First-principles data

[DFT (LDA)] 4H-CdI2 in P63mc, #186: calculated energy gap = 2.00 eV [experimental value: band gap = 3.2 eV (an indirect gap, at an unstated temperature, by optical absorption, on a single crystal)]
[HSE06@PBE] ordered Mg0.5Cd0.5Se0.25Te0.75 in Cm, #8: calculated energy gap = 1.97 eV
[optB88-vdW] Al3AsSb2 in I-4m2, #119: hole conductivity effective mass (directional harmonic mean) = 0.187 m0
[DFT-PBE] GaAlSb2 in P-4m2: atomic volume = 30.0 Å3/atom
[PBE+D3] hcp Ag: DOS within ~0.2 eV of EF = 0.287 states/eV per atom, total energy with respect to the face-centered cubic phase = 2.75 meV/atom
[PBE+D3(BJ)] ordered W0.5Mo0.5S2 in Pm, #6, +2.25% biaxial strain in the (001) plane: d_max from Mo to its first coordination shell = 2.425 Å, strain component in the direction normal to (001) = -1.134 %
[SevenNet-0 (machine-learned potential)] CuZnO2 in P3m1: GH = 22.68 GPa, Young's modulus (Voigt–Reuss–Hill average) = 64.10 GPa, elastic constant C11 = 160.8 GPa, elastic constant C12 = 123.4 GPa, elastic constant C13 = 96.68 GPa, elastic constant C33 = 157.9 GPa
[PET-OMat-S (machine-learned potential)] ordered HgS0.875Se0.125 in P3m1, #156: lowest q = 0 optical phonon frequency ν_opt (minus sign if imaginary) = 14.78 cm⁻¹
[DFT-PBEsol] LaYAl2O6 in R32, -3% biaxial strain in the (10-10) plane, other dimensions held (remark: doubtful: the cells may differ in a second way, such as a distortion that only some of them made, so their differences needn't come from the stated change): d_min(Y–first shell) = 2.266 Å, d_max from Y to its first coordination shell = 2.297 Å
[PET-MAD-S 1.6 (machine-learned potential)] AgSn3 in Pm-3m: atomic volume = 24.4 Å3/atom
[GFN1-xTB (tight binding)] W4S3Se4Te in Cm, -0.8% uniaxial strain along [010]: calculated minimum direct band gap = 1.440 eV
[WC] WP in P-6m2, #187, +3% biaxial strain in the (0001) plane: DOS within ~0.2 eV of EF = 0.470 states/eV per atom, mean carrier speed at the Fermi energy = 5.835 10⁵ m/s, elastic strain energy = 29.68 meV/atom, mean in-plane stress (negative in compression) = 10.89 GPa
[PBE+U] MnHg2VF10 in P21/c, #14: atomic volume = 15.5 Å3/atom
[DFT-r2SCAN] ordered HfSn0.5Si0.25Ge0.25O4 in P-4m2, #115, -3% uniaxial strain along [100] (remark: doubtful: the cells may differ in a second way, such as a distortion that only some of them made, so their differences needn't come from the stated change): elastic strain energy = 7.117 meV/atom, uniaxial stress (tension positive) = -7.867 GPa
[DFT-PBEsol] low quartz (SiO2), +2% biaxial strain in the (0001) plane: lowest q = 0 optical phonon frequency ν_opt (minus sign if imaginary) = 107.8 cm⁻¹, average electronic part of the relative permittivity = 2.430 [experimental value: unstrained SiO2 (α-quartz, P3121): electronic permittivity = 2.4]
[DFT-PBEsol] ordered ZnIn0.5Ga1.5O4 in R-3m, #166: formation energy from the elements = -1.78 eV/atom
[DFT-PBEsol] IrRhCo2 in R-3m, #166, +1.5% shear strain between [0001] and [1-100]: magnetization M = 0.99 μB/atom
[DFT-PBEsol] stannite-type Ag2ZnSnS4, +0.8% biaxial strain in the (100) plane: atomic volume = 22.3 Å3/atom
[HSEsol] w-BN: calculated energy gap = 6.44 eV [experimental value: BN (hexagonal, P63/mmc): band gap = 5.8 eV (direct)]
[DFT-PBE] CsLaNF in R3m, #160, -3% uniaxial strain along [11-20]: elastic strain energy = 5.624 meV/atom, uniaxial stress (tension positive) = -2.553 GPa
[Stillinger-Weber (force field)] cubic GaN, +2.4% biaxial strain in the (001) plane: atomic volume = 11.8 Å3/atom [experimental value: unstrained GaN (P63mc): volume = 11.52 Å³/atom (diffraction)]
[DFT (LDA)] ZnIn2S4, two-dimensional crystal, -3% uniaxial strain along a shortest lattice vector (remark: doubtful): workfunction = 6.65 eV
[DFT-PBE] ordered Cd0.8Hg0.2Te in R3m, #160 (remark: doubtful: the gap is so narrow that the bands may be inverted): hole conductivity effective mass (directional harmonic mean) = 0.076 m0
[DFT-PBE] HfSiN2O in P21, #4, on the lattice of GeSiN2O: lowest q = 0 optical phonon frequency ν_opt (minus sign if imaginary) = 94.88 cm⁻¹, average electronic part of the relative permittivity = 4.458, n∞ (orientational average) = 2.111
[r²SCAN+rVV10] HoOs2Sn2 in I4/mmm, #139: DOS within ~0.2 eV of EF = 1.261 states/eV per atom, electron spin polarization in an energy window around EF = -39.96 %, maximum atom-resolved spin moment = 3.772 μB
[DFT-PBEsol] ordered AlP0.25As0.5Sb0.25 in Pm, #6 (remark: doubtful): average electronic part of the relative permittivity = 10.11
[DFT-PBEsol] YMn3Nb3Ge6 in P6mm, #183: a-axis length = 5.381 Å, c-axis lattice parameter = 8.339 Å, theoretical density = 7.688 g/cm3, mean nearest-neighbour (NN) spacing = 2.560 Å
[DFT-r2SCAN] W6Ir5Pt in Pmm2, at 10 GPa: d_max from Ir to its first coordination shell = 2.790 Å, volume change = -2.636 %
[optB88-vdW] tetragonal BaFe2As2 in I4/mmm, #139: formation energy from the elements = -0.55 eV/atom
[DFT (LDA)] TaPt3 in Pm-3m, #221: atomic volume = 15.1 Å3/atom [experimental value: TaPt3 (Pmmn): volume = 15.39 Å³/atom (diffraction)]
[GFN1-xTB (tight binding)] GeSi2N4 in P21/m, #11: atomic volume = 11.8 Å3/atom
[DFT-PBE] L12 LuAl3 in Pm-3m, -1% biaxial strain in the (001) plane: DOS within ~0.2 eV of EF = 0.344 states/eV per atom, elastic strain energy = 2.297 meV/atom, mean in-plane stress (negative in compression) = -1.846 GPa